First-principles data

Crystal; Symmetry; System; Functional; Remark; Result; measured
rhombohedral CGe₃Sn₆; R3m; under 6 GPa pressure; DFT (PBEsol); -; volume 24.8 Å³/atom; -
tetragonal CuMoNi₂; P4/mmm; -; DFT (PBEsol); -; bulk modulus 223 GPa; -
orthorhombic B₄GaP₄Sb; Imm2; -; DFT (LDA); -; density of states within about 0.2 eV of the Fermi level 0.041 states/eV per atom; -
hexagonal BaCuIn; P6̄m2; -; DFT (r2SCAN); -; "density 5.818 g/cm³; mean distance to the nearest neighbour 3.016 Å; lattice constant a 4.729 Å; lattice constant c 4.652 Å; mean distance from the Cu site to its 3 nearest neighbours 2.730 Å"; -
cubic cesium telluride; Fm3̄m; -; PET-OMat-S+D3(BJ) (machine-learned potential); -; volume 58.2 Å³/atom; -
Ti4Co7Ni; P2/m; -; PET-OMat-S (machine-learned potential); doubtful: the cell and its end members may not have kept one structure; energy of mixing from TiCo2 and TiNi2 in the Fd-3m structure 1.659 meV/atom; -
L12 AlCu₃; -; -; PET-OMAD-S (machine-learned potential); -; volume 12.0 Å³/atom; -
monoclinic AuBaNaTe₂; P2/c; -; r²SCAN+rVV10; doubtful: it includes the strain energy of another functional's geometry; formation energy -1.17 eV/atom; -
tetragonal Mg₂S₅Zn₃; I4̄m2; -; DFT (r2SCAN); -; "density 3.237 g/cm³; mean distance to the nearest neighbour 2.365 Å; lattice constant a 3.882 Å; lattice constant c 27.58 Å; mean distance from the S site to its 4 nearest neighbours 2.382 Å"; -
orthorhombic CHf₃N₃Nb; Pmmm; -; MS0; -; density of states within about 0.2 eV of the Fermi level 0.287 states/eV per atom; -
rhombohedral CSnV₂; R3̄m; -; DFT (r2SCAN); -; phonon-limited resistivity at 300 K 33.2 μΩ cm; -
LuTaS4; C2/c; -; SevenNet-0 (machine-learned potential); -; volume 21.3 Å³/atom; -
hexagonal AgSn₂; P6₃/mmc; lattice fixed to that of AgIn₂; DFT (r2SCAN); -; resistivity times mean free path, ρλ (along c) 11.19 10⁻¹⁶ Ω m²; -
SiAsS; P-1; -; GLLB-SC; -; hole mass (harmonic mean over directions) 1.297 m_e; -
orthorhombic GeLuRu₂Si; Fmm2; -; HISS+SOC; -; volume 16.4 Å³/atom; -
trigonal CaLaPt₂Zn₂; P3̄m1; -; DFT (r2SCAN); -; bulk modulus 73 GPa; -
tetragonal CdMg₂Se₅Zn₂; I4̄m2; -; DFT (PBEsol); -; "lowest optical phonon at the zone centre (negative if imaginary) 35.50 cm⁻¹; mean electronic relative permittivity 6.248; long-wavelength refractive index (mean over directions) 2.500"; -
Sr2TiNbO6; I4/m; +1% uniaxial strain along [110]; DFT (r2SCAN); -; "lattice constant c 7.948 Å; density 5.435 g/cm³; mean distance to the nearest neighbour 2.125 Å; shortest distance from Nb to its first shell of neighbours 1.999 Å; longest distance from Nb to its first shell of neighbours 2.017 Å; mean transverse strain -0.206 %"; -
orthorhombic Al₄CO₂S₂; Cmc2₁; -; hybrid DFT (HSE06); -; volume 16.3 Å³/atom; -
cubic indium nitride; -; (001) plane strained biaxially by -1.2%; hybrid DFT (HSE06); -; computed band gap 0.48 eV; unstrained InN (zincblende, F-43m): band gap = 0.61 eV (direct)
rhombohedral CdSe₂Zn; R3m; +2% (0001) biaxial strain, out-of-plane dimension fixed; DD-RSH-CAM; -; computed band gap 1.85 eV; unstrained CdSe2Zn (alloy, F-43m): band gap = 2.1 eV (experimental value quoted from Adachi's 2009 compilation)
orthorhombic CuLa₂Pt; Amm2; (100) plane strained biaxially by -3.6%; DFT (r2SCAN); -; "density of states within about 0.2 eV of the Fermi level 0.837 states/eV per atom; mean Fermi velocity 4.235 10⁵ m/s; energy relative to the unstrained cell 15.20 meV/atom; mean in-plane stress, positive in tension -2.869 GPa"; -
post-perovskite calcium stannate; -; -; DFT (PBEsol); without LO-TO splitting; highest zone-center phonon frequency 668 cm-1; -
tetragonal PtTa₂Zr₂; I4/mmm; -; DFT (r2SCAN); -; phonon-limited resistivity at 300 K 29.4 μΩ cm; -